DFT results

Compound, Symmetry, System, Theory, Remark, Result, experiment
Rb2MnS2, Ibam, -, MACE-MPA-0 (machine-learned potential), not the ground state, atomic volume 30.4 Å^3/atom, volume 29.44 Å³/atom (diffraction)
zinc-blende BP, F-43m, -2.4% biaxial strain in the (110) plane, PBE0, -, calculated band gap Eg 2.18 eV, "unstrained BP (adamantine, F-43m): band gap 2.0 eV (300 K)"